scheelite-type BaMoO4 (space group I41/a), +3% uniaxial strain along [100], other dimensions held by GGA-PBEsol (remark: doubtful) → electron effective mass 2.28 mₑ
InSbS3Se (space group P1) by mTASK → orientationally averaged effective hole mass (harmonic average) 1.389 mₑ
Nb2InO6 (space group C2/m) by GGA-PBEsol → heat of formation -2.36 eV atom⁻¹
Cr2TaMoC4 (space group P2/m) by vdW-DF2 (remark: doubtful: it includes the strain energy of another functional's geometry) → heat of formation -0.01 eV atom⁻¹
monoclinic FeSi (space group P2_1/c) by SOGGA → electronic DOS in a window of about ±0.2 eV centered on the Fermi energy 0.889 states/eV per atom, spin polarization around the Fermi energy -21.05 %, maximum local spin moment 0.800 μB
Ba3Mg2Cu2Bi4 (space group P-3m1) by SevenNet-l3i5+D3(BJ) (machine-learned potential) → lowest q = 0 optical phonon frequency ν_opt (minus sign if imaginary) 27.76 cm⁻¹
monoclinic Ba3Al2In4 (space group C2/m), pressure: 6 GPa by GGA-PBEsol → average volume per atom 27.2 Å³/atom
Hf2ZrSe6 (space group R-3) by CAM-B3LYP → calculated electronic band gap 3.65 eV
tetragonal RhCo6Pt (space group P4/mmm), under biaxial strain of -1.5% in the (100) plane by r²SCAN → magnetization M 1.62 μB/atom
rhombohedral In2Al5P6As (space group R3m), under biaxial strain of +0.75% in the (11-20) plane by r²SCAN → average volume per atom 22.5 Å³/atom
CuMnO2 (space group P-1), +1% uniaxial strain along [100] by HSE → calculated electronic band gap 2.04 eV
monoclinic CoPd4In3 (space group P2/m), under biaxial strain of +1.6% in the (001) plane by PBEsol+DMFT → long-time d-shell moment in the paramagnet (maximum over sites) 1.444 μB, largest equal-time local magnetic moment of any d shell 1.762 μB, ratio of the quasiparticle effective mass to the band mass 4.769
orthorhombic Al4CO4 (space group Cmc2_1) by TPSS → heat of formation -2.38 eV atom⁻¹ [experimental value: formation enthalpy = -2303 kJ/mol (powder, 298.15 K, vapour pressure measurements)]
cubic UV2 (space group Fd-3m) by HSE → average volume per atom 15.7 Å³/atom
Ni2PdAl (space group P4/mmm) by LDA (remark: doubtful: it includes the strain energy of another functional's geometry) → heat of formation -0.49 eV atom⁻¹
trigonal BaTiSe3 (space group P3m1), +4.5% [0001]/[11-20] shear strain by GGA-PBEsol (remark: doubtful) → ε_∞ (isotropic average) 15.82, mean long-wavelength refractive index 3.978 [experimental value: unstrained BaTiSe3 (P31c): refractive index = 3.2 (in the basal plane, polarised FTIR with ellipsometry)]